DFT-r2SCAN gives HfZrTi2Mo2N6 [Pm] (+1% (001) biaxial strain) an atomic volume of 10.7 Å³/atom.
AM05 predicts that HfPtSi [Pnma] (+1.5% (001) biaxial strain) has an energy relative to the unstrained structure of 7.891 meV per atom and an average in-plane stress (tensile positive) of 5.313 GPa.
DFT-PBE gives NiHfO3 [R-3] (magnetic ordering: ferromagnetic) a formation energy from the elements of -2.29 eV atom⁻¹.
TPSS gives epsilon-Fe a mean density of states in a window of roughly ±0.2 eV centred on EF of 1.174 states/eV per atom and an average Fermi velocity of 3.745 10⁵ m/s.
PBE+D3(BJ) gives AuBiCl4 [C2/m] a ⟨dNN⟩ (Bi site, 6-fold coordination) of 2.742 Å.
DFT-PBEsol predicts that NiRu [R-3m] (+3.6% biaxial strain in the (0001) plane) has an atomic volume of 12.7 Å³/atom.
DFT-PBE gives zinc-blende NbN an atomic volume of 13.5 Å³/atom. In experiments on NbN (Fm-3m), the volume is 10.52 Å³/atom (diffraction).
DFT-r2SCAN gives hexagonal ZnS (input structure: wurtzite (B4)) a computed smallest direct gap of 2.642 eV. Experiment gives ZnS (P63mc) a band gap of 3.91 eV (2H, 2 K, gap at Gamma).
SevenNet-l3i5 (machine-learned potential) gives Ti3NbN4 [P4/mmm] (uniaxial ε_[110] = +2.4%, ε⊥ = 0) an energy relative to the unstrained structure of 8.321 meV per atom and an applied uniaxial stress (σ > 0 for tension) of 10.64 GPa.
PBE+D3(BJ) gives BiSb3Se4Te2 [Pm] an atomic volume of 28.4 Å³/atom.
DFT-PBEsol gives AuInSn2 [P-3m1] a formation energy from the elements of -0.10 eV atom⁻¹.
DFT (LDA) predicts that PrFe2GaSb [I4mm] (remark: doubtful) has an atomic volume of 17.6 Å³/atom.